Zn3Al2Te6 in R3 by strained cells' stresses (r²SCAN+rVV10) -> P-wave modulus M as provided to AMSET 68 GPa
ScSe (scandium monoselenide) in P63/mmc by r2SCAN -> volume per atom 20.6 Å3/atom; vs experiment: ScSe (Fm-3m): volume 20.09 Å³/atom (diffraction)
Zn3Si2S3 in R3m by r2SCAN -> electronic dielectric constant 7.90, lowest Γ-point optical vibrational wavenumber 54 cm⁻¹, highest optical phonon frequency for q → 0 including the nonanalytic term 528 cm⁻¹, inverse effective dielectric constant (1/ε_∞ − 1/ε_0) 0.0489
As5Te7I in Cm by r²SCAN+D4 -> smallest separation ΔE_min to the next band for near-edge hole states 0.30 eV, m_h* along the lightest direction 0.19 m0, largest principal effective mass of holes 3.72 m0, energy separation between the highest and second-highest valence bands at the VBM k-point 0.45 eV, average effective mass of the heavier carrier 0.49 m0
hexagonal BaBr2 in P-62m by r²SCAN+rVV10, for one domain at 0 K -> abs(d_33) 0.0 pC/N
ordered Cs0.25Li0.75F in P-62c by r2SCAN -> mass density 3.11 g/cc, signed distance to the hull of all other phases (positive above) 44 meV atom⁻¹, cohesive energy per atom 4.17 eV/atom
Cu3Ga3Se4Br4 in P-4 by r2SCAN -> mass density 4.88 g/cc, signed distance to the hull of all other phases (positive above) 1 meV atom⁻¹, cohesive energy per atom 3.21 eV/atom
HoTaO4 (holmium tantalate) in P2/c by r2SCAN -> low-frequency dielectric constant 15.8
half-Heusler ScNiSb by r2SCAN -> volume per atom 18.7 Å3/atom
NaCaYF6 in P3 by HSE06 -> calculated E_g (direct) 9.96 eV
KNH2 (potassium amide) in P21/m by the Bethe-Salpeter equation (on r²SCAN's bands) -> lowest singlet exciton binding energy from the Bethe–Salpeter equation 0.977 eV, first bright exciton energy above S_1 0.000 meV, energy spacing from the lowest singlet exciton (S_1) to the first nondark one 0.000 meV, total oscillator strength f_tot of the first bright exciton 1.33 per nm³, f_osc (first bright exciton, optimal polarization) 4.0 per nm³, energy of the lowest singlet exciton relative to the lowest triplet 261.7 meV
Cs2AgCeCl6 in Fm-3m by LDA -> attenuation length at a wavelength of 30.4 nm from time-dependent DFT 75.8 nm, attenuation length at a wavelength of 58.4 nm from time-dependent DFT 12.4 nm, reflectivity at 30.4 nm (TDDFT) 0.42 %, reflectivity at 58.4 nm (TDDFT) 5.2 %, absorption length ratio L_abs(30.4 nm)/L_abs(58.4 nm) 6.1